Experiment gives unstrained NiWO4 (wolframite, monoclinic, P2/c) a highest zone-centre phonon of 891 cm⁻¹ (powder, Raman). wolframite-type nickel(II) tungstate (+3% (100) biaxial strain, out-of-plane dimension fixed) was studied in SevenNet-l3i5 (machine-learned potential) (remark: not the ground state; without LO-TO splitting), where its maximum zone-center phonon frequency (no LO-TO splitting) equals 820 1/cm. Al1 Co6 Ga3 Sr2 in P-6m2, #187 was studied in PBEsol, where its theoretical VBM–CBM gap equals 0.00 eV. Fe1 La2 Sn1 in R3m, #160 was studied in HSE06 (remark: not the ground state; doubtful: it relaxed to a cell whose proportions differ from the given one's by over 8%), where its volume equals 29.7 Å^3/atom. Within OFR2, Ta3Ti2N5 in P-6m2 is found to have a theoretical VBM–CBM gap of 0.00 eV. Within r2SCAN, As1 B2 Ba1 Bi1 O7 in R3, #146 is found to have a mean high-frequency relative permittivity of 3.715, a directionally averaged long-wavelength refractive index of 1.927 and a double refraction (ne − no) of -0.172. Within r2SCAN, Hg3 Se2 Te1 in Imm2, #44 is found to have a formation energy from the elements of -0.23 eV per atom. Cd1 Mg4 O6 Zn1 in P-3m1, #164 (-2.4% strain applied along the [0001] axis) was studied in PBEsol, where its lowest zone-centre optic mode frequency (negative when imaginary) equals 78.08 1/cm, its directionally averaged lattice thermal conductivity κL at 300 K equals 9.488 W/(m K), its lattice thermal conductivity perpendicular to the c axis at 300 K equals 10.86 W/(m K) and its isotopically pure lattice thermal conductivity κ_pure at 300 K, averaged over x, y and z equals 9.765 W/(m K). NaLiBe2Bi2 in P-3m1 was studied in PET-OMAD-S (machine-learned potential), where its volume equals 21.0 Å^3/atom. As2 Be1 Cd1 P2 Sr4 in Pm, #6 was studied in PBEsol, where its aggregate shear-wave velocity VS equals 2.053 km/s and its Debye temperature from elastic constants equals 227.4 K. Al3 As2 In1 P2 in R3m, #160 (at p = 2 GPa) was studied in r2SCAN, where its dilatation ΔV/V equals -2.432 %. W2N in P63/mmc was studied in HSE06, where its volume equals 12.0 Å^3/atom. Within r2SCAN, Ba1 O2 S2 Sr1 Zn2 in P3m1, #156 (remark: without LO-TO splitting) is found to have a maximum zone-center phonon frequency (no LO-TO splitting) of 612 1/cm. Within HSE06, Cr1 Mn2 Mo6 W3 in Imm2, #44 is found to have a theoretical VBM–CBM gap of 0.00 eV. Measurements on CdSiP2 (I-42d) find a refractive index of 3.414 (at 632.8 nm, in the basal plane, 300 K). Within r2SCAN+D3(BJ)-ATM, cadmium silicon diphosphide in I-42d, #122 is found to have a mean high-frequency relative permittivity of 9.585 and a directionally averaged long-wavelength refractive index of 3.096. CoPt3O6 in Cmmm (at 2 GPa) was studied in HSE06 (remark: not the ground state; without LO-TO splitting), where its maximum zone-center phonon frequency (no LO-TO splitting) equals 783 1/cm. Within LDA, Al2 As4 In3 P1 in R3m, #160 is found to have a hole conductivity effective mass (directional harmonic mean) of 0.103 m_0.